{"formula": "TaRe2Ga", "sg": "P4/mmm", "xc": "WC", "E_f [eV/atom]": -0.03}
{"formula": "TaCr₂TiC₂", "sg": "P6₃/mmc", "xc": "GGA-PBEsol", "DOS near E_F (about ±0.4 eV) [states/eV per atom]": 0.813}
{"formula": "Al₅CoRu₅Nb", "sg": "I-4m2", "xc": "OFR2", "remark": "doubtful: it includes the strain energy of another functional's geometry", "E_f [eV/atom]": -0.65}
{"formula": "Li₄SiGeS₆", "sg": "Cm", "case": "(001) plane strained biaxially by +1.5%", "xc": "LDA", "calculated E_gap [eV]": 1.20}
{"formula": "MgSiAsP", "sg": "C2", "case": "I212121 atomic arrangement", "xc": "HSE", "volume per atom [Å³ per atom]": 22.0}
{"formula": "Sr2Mn4Si3Ge", "sg": "Amm2", "case": "at 8 GPa", "xc": "SevenNet-0 (machine-learned potential)", "volume per atom [Å³ per atom]": 16.5}
{"formula": "LaLi2BiS4", "sg": "P2/m", "xc": "MACE-MPA-0 (machine-learned potential)", "remark": "without LO-TO splitting", "ω_max(Γ) [cm⁻¹]": 270}
{"formula": "Pt₃Se₄", "sg": "C2/m", "xc": "r²SCAN", "average distance from the Pt site to its first coordination shell [Å]": 2.671}
{"formula": "Ag₆RbCsTe₄", "sg": "C2/m", "case": "+1.6% strain applied along the [001] axis", "xc": "HSE", "maximum first-shell Ag–neighbour separation r_max [Å]": 3.141, "strain averaged over the two transverse directions [%]": -0.626}
{"formula": "BiTh", "sg": "P6₃/mmc", "xc": "optB86b-vdW", "min. optical phonon freq. at Γ (imag. as negative) [cm⁻¹]": 80.28}
{"formula": "Pt₃Pd₂Co₄Fe", "sg": "Pmm2", "xc": "r²SCAN", "magnetic moment [μB per atom]": 1.31}
{"formula": "Ni₂Mn₂PtFe₂", "sg": "C2/m", "xc": "GGA-PBEsol", "volume per atom [Å³ per atom]": 12.0}
{"formula": "IrMn₂Cr", "sg": "Fm-3m", "xc": "r²SCAN", "remark": "doubtful: the run may have ended in a false, metastable or unconverged electronic or spin state", "volume per atom [Å³ per atom]": 14.6}
{"formula": "Zn₄NbSc", "sg": "F-43m", "xc": "GGA-PBEsol", "volume per atom [Å³ per atom]": 15.3}
{"formula": "C₈H₁₈N₂O₄", "sg": "C2/m", "case": "at p = 4 GPa", "xc": "evGW0@r²SCAN", "calculated E_gap [eV]": 8.20}
{"formula": "Cu4NiSn", "sg": "C2", "xc": "MACE-MPA-0 (machine-learned potential)", "volume per atom [Å³ per atom]": 13.3}
{"formula": "wadsleyite-type zinc silicate", "case": "(100) plane strained biaxially by -1.2%", "xc": "rigid-ion Morse (force field)", "volume per atom [Å³ per atom]": 9.4, "measured": "unstrained Zn2SiO4 (Imma): volume 9.90 Å³/atom (diffraction)"}
{"formula": "CoPdS2", "sg": "P-6m2", "xc": "LDA", "DOS near E_F (about ±0.2 eV) [states/eV per atom]": 0.669, "average band velocity magnitude at E_F [10⁵ m/s]": 3.440}
{"formula": "cinnabar-type HgSe", "sg": "P3221", "case": "at 2 GPa", "xc": "GW (G0W0@PBE)", "calculated smallest direct gap [eV]": 1.177, "measured": "HgSe (F-43m) at ambient pressure: band gap 0.0 eV (zero-gap material)"}
{"formula": "Ga₂In₂AsSb₃", "sg": "R-3m", "case": "-0.75% strain applied along the [0001] axis", "xc": "PET-OMAD-S (machine-learned potential)", "volume per atom [Å³ per atom]": 24.0}
{"formula": "TiZnCdSe₄", "sg": "I-4", "xc": "HSE", "calculated E_gap [eV]": 2.08}
{"formula": "FeMnCeGe₂", "sg": "I-4m2", "xc": "LDA", "magnetic moment [μB per atom]": 0.48}
{"formula": "Al₂Cu₃Co₂Nb", "sg": "P3m1", "xc": "r²SCAN", "volume per atom [Å³ per atom]": 13.1}
{"formula": "InV₃", "sg": "P4/mmm", "xc": "HISS", "volume per atom [Å³ per atom]": 14.8}
{"formula": "WNbNaO₆", "sg": "P-42₁m", "case": "+1% (001) biaxial strain, out-of-plane dimension fixed", "xc": "HSE", "average nearest-neighbour interatomic distance [Å]": 1.913, "shortest Nb–X distance (X in the first shell) [Å]": 1.890, "maximum first-shell Nb–neighbour separation r_max [Å]": 2.061}
{"formula": "MnRh2In", "sg": "P4/mmm", "xc": "r²SCAN", "unit-cell parameter a [Å]": 3.130, "lattice constant c [Å]": 6.226, "ρ [g/cm3]": 10.22, "average nearest-neighbour interatomic distance [Å]": 2.686, "shortest In–X distance (X in the first shell) [Å]": 2.747, "maximum first-shell In–neighbour separation r_max [Å]": 3.130}
{"formula": "NiTiO3", "sg": "R-3", "xc": "r²SCAN", "ρ [g/cm3]": 5.090, "average nearest-neighbour interatomic distance [Å]": 1.890, "unit-cell parameter a [Å]": 5.020, "lattice constant c [Å]": 27.72, "measured": "NiTiO3 (hexagonal, R-3): density 5 g/cm³ (298 K)"}
{"formula": "FeYI", "sg": "P-3m1", "xc": "r²SCAN+D3(BJ)", "E_f [eV/atom]": -0.84}
{"formula": "Ta2NiSi2", "sg": "P4/mbm", "xc": "GGA-PBEsol", "c33 [GPa]": 280.1, "c44 [GPa]": 149.7, "Poisson's ratio (Hill)": 0.304, "polycrystalline longitudinal sound velocity [km s⁻¹]": 5.574, "transverse wave speed c_T in a polycrystalline solid [km s⁻¹]": 2.956, "Debye temperature Θ_D from the average sound velocity [K]": 407.2}
{"formula": "MgIn2HfN4", "sg": "P2/m", "xc": "sX-LDA", "calculated E_gap [eV]": 2.28}
{"formula": "TaGaBa₂O₆", "sg": "Fm-3m", "xc": "GGA-PBEsol", "min. optical phonon freq. at Γ (imag. as negative) [cm⁻¹]": 126.1, "one-third of the trace of the high-frequency dielectric tensor": 4.889, "mean long-wavelength refractive index": 2.211, "birefringence Δn (n_e − n_o)": 0.000}
{"formula": "NbBi₂SrO₆", "sg": "R3", "xc": "GGA-PBEsol", "DOS near E_F (about ±0.2 eV) [states/eV per atom]": 0.253}